Computed values

Crystal, Symmetry, Case, lab value, Theory, Result
Zn4B6O13, #217, -, -, ensemble Monte Carlo (on r²SCAN's valleys corrected by HSE06), maximum drift velocity of electrons 1.45 10⁷ cm/s; field at which electrons reach 90% of their maximum velocity 700 kV/cm; electron mobility along the field by Monte Carlo 82 cm²/(V s); mean energy of electrons at 300 kV/cm 0.087 eV; mean velocity of electrons over their first 50 nm at 300 kV/cm 1.003 10⁷ cm/s; drift velocity of electrons at 300 kV/cm 1.03 10⁷ cm/s
Li7TaO6, R3, -, -, HSE06, calculated least direct gap 6.40 eV; calculated band gap with spin-orbit coupling 6.14 eV; density 4.23 g/cm³; energy above competing phases 32 meV/atom
Pd2BaS4, #11, -, -, r2SCAN, lattice thermal conductivity in its best direction at 300 K by the Boltzmann equation in r2SCAN 3.69 W/(m K); rise in the lattice thermal conductivity in r2SCAN at 300 K with one isotope of each element 2.0 %
AlY4N3, #194, -, -, r2SCAN, bulk modulus 120 GPa
ZnCa3Te4, #215, -, -, "HSE06, with r²SCAN's spin-orbit correction", calculated band gap in the photodiode 2.44 eV
MgCdSe2, Pna21, -, -, r²SCAN+rVV10, density 4.50 g/cm³; energy above competing phases 11 meV/atom; cohesive energy 3.23 eV/atom
fergusonite LaNbO4, C2/c, (010) surface, -, r2SCAN, ionization potential 7.15 eV
Cd8Li3, #166, -, -, r²SCAN+rVV10, shear modulus 18 GPa; Young's modulus 48 GPa
RhAgRb2Cl6, #164, -, -, "r²SCAN+rVV10 with independent particles and HSE06's gap, at long wavelengths", long-wave birefringence by independent particles 0.028; long-wave refractive index by independent particles 1.86
stannite InZn2CuS4, -, "temperature: 300, mass of: Zn, mass: 18.5", -, "Boltzmann equation in r²SCAN, with Zn's mass set to 18.5", "share of the lattice thermal conductivity that is tunnelling between modes at 300 K by the Boltzmann equation in r2SCAN, with one element's mass changed 1.62 %; share of the heat-carrying phonons' scattering that is by four-phonon collisions at 300 K by the Boltzmann equation in r2SCAN, with one element's mass changed 14.6 %; free path beyond which half of the heat is carried at 300 K by the Boltzmann equation in r2SCAN, with one element's mass changed 192.4 nm; lattice thermal conductivity along a at 300 K by the Boltzmann equation in r2SCAN, with one element's mass changed 13.19 W/(m K); lattice thermal conductivity along b at 300 K by the Boltzmann equation in r2SCAN, with one element's mass changed 13.19 W/(m K); lattice thermal conductivity along c at 300 K by the Boltzmann equation in r2SCAN, with one element's mass changed 10.44 W/(m K)"
In3Y7N2, #65, -, -, r2SCAN, volume 23.2 Å³/atom
BiZn2O6P, #62, -, -, r²SCAN+rVV10, shear modulus 44 GPa; Young's modulus 117 GPa
AlSc2, #194, -, -, "PBEsol, quasi-harmonic to first order", mean linear thermal expansion at 300 K by PBEsol 11.0 10⁻⁶/K; mean linear thermal expansion from 300 to 1000 K by PBEsol 11.7 10⁻⁶/K; mean Grüneisen parameter at 300 K by PBEsol 1.242; thermal pressure coefficient at 300 K by PBEsol 2.38 MPa/K
In3Se, R-3m, -, -, r²SCAN+rVV10, bulk modulus 42 GPa
Y3WO7, Cmcm, -, -, r²SCAN+U+rVV10, shear modulus 78 GPa; Young's modulus 205 GPa
Zr6ON2(11-21) surface, #162, -, -, r2SCAN, surface energy 1.68 J/m2
Rh2CdO4(100) surface, #227, -, -, r2SCAN, surface energy 1.66 J/m2
Ga5As3Se3(010) surface, #8, -, -, r2SCAN, surface energy 0.56 J/m2
Mo2CaO4, #227, -, -, r²SCAN+U, free path beyond which half of the heat is carried at 300 K by the Boltzmann equation in r2SCAN+U 61.2 nm; share of the heat-carrying phonons' scattering that is by four-phonon collisions at 300 K by the Boltzmann equation in r2SCAN+U 12.7 %; rise in the lattice thermal conductivity in r2SCAN+U at 300 K with one isotope of each element 3.2 %
Al2Sr3O6, #139, -, -, HSE06, birefringence at 193 nm on HSE06's bands 0.048; refractive index at 193 nm on HSE06's bands 2.02
monoclinic Cu2SiS3, -, -, "band gap 2.56 eV (powder), density 3.63 g/cm³ (low-temperature)", r²SCANh, calculated least direct gap 2.40 eV; density 3.98 g/cm³; energy above competing phases -15 meV/atom
CoH, Fm-3m, -, -, "r²SCAN+DMFT at 600 K with a fixed double counting, paramagnetic, from the conductivity under 0.5 eV", plasma energy of the conductivity under 0.5 eV by DMFT 4.52 eV
Fe4Pd5, I4/mmm, -, -, "r²SCAN, from the optical spectrum", plasma energy of the free electrons 5.71 eV
Cr3AgO8, #12, -, -, r²SCAN+U, formation energy -1.65 eV/atom